First-principles data

compound	symmetry	case	theory	workfunction [eV]	experiment
MgZr3N	Pm-3m	(111) surface, ending in half a plane of N over MgZr3	r2SCAN	4.23	-
ThFe2Al10	Cmcm	(0 0 1)-oriented surface, outermost layer ThAl4, subsurface Al	r2SCAN	3.91	-
C36 Laves phase HfZn2	-	(0001)-oriented surface, outermost layer 3 Zn, subsurface Hf and Zn	r2SCAN	4.64	-
Cr2As	P4/nmm	(1 1 0)-oriented surface, outermost layer half a plane of Cr, subsurface CrAs	r2SCAN	3.73	-
La2RuRh3As4	P-4m2	(112) surface, ending in RhAs over La2RuRhAs2	r2SCAN	3.99	-
Ba4Y2Cu5FeO14	Cmmm	(1 3 0)-oriented surface, outermost layer half a plane of O, subsurface half a plane of O, O and O	r2SCAN	5.31	-
HfRh4Al3	R-3m	(0001)-oriented surface, outermost layer Al, subsurface Rh, Al, Rh and Hf	r2SCAN	4.74	-
Sr3GaAlSn2	Imm2	(0 1 1)-oriented surface, outermost layer Sr, subsurface Sr, Sn and Ga	r2SCAN	2.88	-
Nb3VO8	Cm	(001) surface, ending in 2 O over NbVO	r2SCAN	3.99	-
Mg5In5Ga2	C2/m	(0 0 1)-oriented surface, outermost layer MgIn2, subsurface Mg2In	r2SCAN	4.03	-
MgCu2	Fd-3m	(111) surface, ending in half a plane of Cu over Mg	r2SCAN	3.53	-
Ag3FeF8	P1	(1 1 0)-oriented surface, outermost layer 2 F, subsurface F and F	r2SCAN	8.25	-
Rh2MnGa	Fm-3m	(111) surface, ending in half a plane of Rh over Ga	r2SCAN	4.61	-
EuCu2Sn2	C2/m	(1 0 0)-oriented surface, outermost layer Sn, subsurface Cu	r2SCAN	4.54	-
La3Y4S8	C2/m	(0 0 1)-oriented surface, outermost layer S, subsurface La3YS2	r2SCAN	1.90	-
Sr5Cd2Sb5F	Cmcm	(0 1 0)-oriented surface, outermost layer half a plane of Sr, subsurface 2 Sb	r²SCAN+rVV10	2.27	-
Zr5Pb3Sb	P63/mcm	(0001) surface, ending in half a plane of Zr2Sb over Zr3Pb3	r2SCAN	3.63	-
Ta4Rh5Sb5	I-4	(1 1 0)-oriented surface, outermost layer Sb, subsurface Rh	r2SCAN	4.48	-
HfMoP	P-62m	(11-20)-oriented surface, outermost layer half a plane of Mo, subsurface Mo	r2SCAN	4.15	-
Pr2BiO2	I4/mmm	(0 0 1)-oriented surface, outermost layer half a plane of Bi, subsurface Pr	r2SCAN	5.27	-
ZrTi3Cu2	P4mm	(101) surface, ending in half a plane of Cu over Cu and ZrTi	r2SCAN	3.94	-
YCu4Au	F-43m	(1 1 1)-oriented surface, outermost layer 3 Cu, subsurface Au	r2SCAN	4.25	-
NaCl-type ytterbium monosulfide	-	(1 1 0)-oriented surface, outermost layer YbS, subsurface YbS	r2SCAN	2.48	-
LaRh2Ga2	P4/nmm	(112) surface, ending in RhGa over La2Rh2Ga2	r2SCAN	3.85	-
Ti8Al4CN3	P-3m1	(10-11)-oriented surface, outermost layer Al, subsurface Ti, Ti, Al, N and Ti	r2SCAN	4.00	-
Sc3IrZn2	Cmmm	(110) surface, ending in half a plane of Sc over Zn, Sc and Ir	r2SCAN	3.26	-
B11 ZrAg	P4/nmm	(101) surface, ending in Zr over Zr	r2SCAN	3.48	-
titanium trialuminide (TiAl3)	I4/mmm	(1 0 1)-oriented surface, outermost layer half a plane of Al, subsurface Al, Ti, Al, Al, Al and Al	r2SCAN	4.43	-
Cu2PtO5	C2/c	(1 0 0)-oriented surface, outermost layer O, subsurface Cu	r2SCAN	6.41	-
B2 nickel monoaluminide	-	(1 0 0)-oriented surface, outermost layer half a plane of Al, subsurface Ni	r2SCAN	4.12	NiAl (Pm-3m): work function = 4.8 eV (single crystal, (110) face)
CuTiSn2S5	Cmc21	(001) surface, ending in S over Cu, S and Ti	r²SCAN+rVV10	5.63	-
2H graphite (carbon)	-	(0001)-oriented surface, outermost layer C, subsurface C	r²SCAN+rVV10	4.33	work function = 4.56 eV (graphite (HOPG), (0001) face, UPS secondary electron cut-off)